{"formula": "HgMg2Te3", "sg": "Cc, #9", "xc": "DFT (r2SCAN)", "e-ph coupling parameter for 0.05 doped holes per atom using the r²SCAN functional": 0.307, "logarithmic average phonon frequency ω_log at 0.05 holes per atom in r2SCAN [meV]": 6.1, "r2SCAN superconducting transition temperature from anisotropic theory with 0.05 holes per atom [K]": 0.0, "r2SCAN superconducting transition temperature at a doping of 0.05 holes per atom [K]": 0.0}
{"formula": "O6Sc3Y", "sg": "Ia-3, #206", "case": "(111) face", "xc": "r²SCAN+rVV10", "ionization energy [eV]": 6.11}
{"formula": "C5Ti5V", "sg": "C2/m, #12", "xc": "DFT (r2SCAN)", "atomic volume [Å3/atom]": 10.7}
{"formula": "orthorhombic GaLaO3", "xc": "hybrid DFT (HSE06)", "calculated direct band gap [eV]": 5.51, "experiment": "band gap = 4.4 eV (orthorhombic perovskite)"}
{"formula": "Sn2O3", "sg": "P21/c", "xc": "hybrid DFT (HSE06)", "calculated direct band gap [eV]": 2.61}
{"formula": "AlBaN7O2Si5", "sg": "P1, #1", "xc": "hybrid DFT (HSE06)", "atomic volume [Å3/atom]": 12.2}
{"formula": "AsGeSe", "sg": "Pnna, #52", "xc": "r²SCAN+rVV10", "remark": "without LO-TO splitting", "maximum zone-center phonon frequency (no LO-TO splitting) [cm^-1]": 323}
{"formula": "IrSnTm", "sg": "P-62m, #189", "xc": "DFT (r2SCAN)", "modulus of rigidity [GPa]": 49, "tensile modulus [GPa]": 132}
{"formula": "BiLa3O2", "sg": "I4/mmm, #139", "xc": "DFT (r2SCAN)", "net spin moment [μ_B/atom]": 0.00}
{"formula": "Er2NiSn6", "sg": "Cmmm, #65", "xc": "isotropic Eliashberg theory in r²SCAN", "superconducting critical temperature T_c (isotropic Migdal–Eliashberg, r2SCAN) [K]": 0.0}
{"formula": "Ba3IrN3", "sg": "P63/m", "case": "(10-11) surface", "xc": "r²SCAN+rVV10", "γ_surf [J m⁻²]": 0.76}
{"formula": "B2 AlCo", "case": "(111) face", "xc": "r²SCAN+rVV10", "γ_surf [J m⁻²]": 2.86}
{"formula": "Cu2ZnSiTe3S", "sg": "Cm", "case": "(11-1) surface", "xc": "r²SCAN+rVV10", "γ_surf [J m⁻²]": 0.56}
{"formula": "Au8K3Li", "sg": "R3m, #160", "xc": "the Boltzmann equation for a metal (on r²SCAN's electron-phonon coupling, with PBEsol's spin-orbit correction)", "electron mean free path λ at room temperature (r2SCAN, with any SOC correction) [nm]": 6.5, "intrinsic (phonon-limited) resistivity ρ_e-ph at room temperature (r²SCAN plus SOC correction, if any) [μΩ cm]": 31.93, "electron momentum relaxation time at room temperature (Drude model) [fs]": 7.46, "resistivity along the most resistive direction divided by that along the least resistive (r²SCAN, any spin-orbit correction included)": 1.21, "phonon-limited resistivity at room temperature along the most conductive direction (r2SCAN, with any spin-orbit correction) [μΩ cm]": 30.07}
{"formula": "Cu2GeMgSe4", "sg": "I-42m, #121", "xc": "AMSET without the carriers' screening of phonons (r²SCAN's bands fitted to HSE06's, with spin-orbit coupling)", "S (AMSET, n_e = 10¹⁹ cm⁻³, T = 900 K) [μV/K]": -232, "electron POP scattering rate at 900 K (undoped crystal) [per ps]": 48.9, "relative contribution of polar optical phonons to electron scattering in the pure crystal at 900 K [%]": 90}
{"formula": "Y5CuTe4", "sg": "I4/m", "xc": "r²SCAN+rVV10", "phonon mean-free-path at a normalised accumulated thermal conductivity of 0.5 at room temperature (Peierls–Boltzmann equation, r²SCAN) [nm]": 28.1, "four-phonon contribution to the total scattering rate of heat-carrying phonons at room temperature (dispersion-corrected r2SCAN) [%]": 13}
{"formula": "AlCdSbTe", "sg": "Pmn21, #31", "xc": "HSEsol", "calculated direct band gap [eV]": 1.84, "calculated band-gap energy (incl. SOC) [eV]": 1.61, "density ρ [g/cm^3]": 5.20, "energy above the convex hull of competing phases [meV/atom]": 7}
{"formula": "Tm3Ni2Ga9", "sg": "Immm", "xc": "DFT (r2SCAN)", "intermediate principal plasma energy normalized to the largest": 0.97, "flat-surface absorptance averaged over the solar spectrum [%]": 42, "T_vis (daylight, 10 nm thick film) [%]": 18, "plasmonic figure of merit −ε′/ε″ at 800 nm": 0.00, "800 nm reflectivity [%]": 58, "reflectance contrast between polarisations at 800 nm [points]": 17}
{"formula": "Bi2In2Sc5", "sg": "Cmce, #64", "xc": "r²SCAN+rVV10", "modulus of rigidity [GPa]": 34, "tensile modulus [GPa]": 88}
{"formula": "Sc3P2S", "sg": "Immm", "xc": "DFT (r2SCAN)", "atomic volume [Å3/atom]": 18.4}
{"formula": "Cd4ZnSe5", "sg": "R3m", "xc": "r²SCAN+rVV10", "BTE-calculated LTC along the a axis at room temperature using r2SCAN [W/m-K]": 4.10, "phonon thermal conductivity along b at room temperature from r²SCAN Boltzmann transport calculations [W/m-K]": 4.10, "c-axis phonon thermal conductivity κ_ph at room temperature (Boltzmann transport equation, r²SCAN meta-GGA) [W/m-K]": 3.70, "phonon mean-free-path at a normalised accumulated thermal conductivity of 0.5 at room temperature (Peierls–Boltzmann equation, r²SCAN) [nm]": 87.7, "r2SCAN-BTE orientationally averaged lattice thermal conductivity at room temperature in the isotopically pure limit [W/m-K]": 4.03, "τ_4ph⁻¹/τ_tot⁻¹ for heat-carrying modes (r2SCAN-BTE, T = 300 K) [%]": 33.0}
{"formula": "GeIn2N4Zn", "sg": "Pmn21, #31", "case": "temperature: 900, bands: hse06, carriers: electrons, doping: 19", "xc": "strained cells' stresses (r²SCAN)", "input longitudinal modulus for the AMSET calculation [GPa]": 254}
{"formula": "O12Pb4TiZr3", "sg": "I4mm, #107", "xc": "DFT (r2SCAN)", "formation enthalpy [eV atom⁻¹]": -2.65}
{"formula": "Hf3P", "sg": "P42/n, #86", "case": "(001) face", "xc": "DFT (r2SCAN)", "γ_surf [J m⁻²]": 2.06}
{"formula": "Ag3GeTe4", "sg": "I-42m, #121", "case": "(103) face", "xc": "r²SCAN+rVV10", "WF [eV]": 5.14}
{"formula": "Au2BeSiTe4", "sg": "I-4, #82", "xc": "HSE06+D3", "formation enthalpy [eV atom⁻¹]": -0.10}
{"formula": "ScAgAl2", "sg": "P4/mmm", "xc": "DFT (r2SCAN)", "bulk modulus [GPa]": 93}
{"formula": "CaAl2O4", "sg": "P21/m", "xc": "B3LYP", "atomic volume [Å3/atom]": 10.5, "experiment": "CaAl2O4 (P21/c): volume = 12.73 Å³/atom (diffraction)"}
{"formula": "Bi2WO6", "sg": "Pca21", "xc": "r²SCANh", "atomic volume [Å3/atom]": 13.8, "experiment": "volume = 13.53 Å³/atom (296 K, diffraction)"}
{"formula": "In2Se3", "sg": "Cc, #9", "xc": "r²SCAN+rVV10", "κ_L along the highest-κ direction at room temperature (r2SCAN, BTE) [W/m-K]": 2.74}
{"formula": "Al2S5Zn2", "sg": "P21, #4", "xc": "r²SCANh, of the electrons alone, at long wavelengths", "double refraction": 0.017, "refractive index (RI)": 2.160}
{"formula": "B2NbTa2", "sg": "P4/mbm, #127", "case": "(211) face", "xc": "DFT (r2SCAN)", "WF [eV]": 3.99}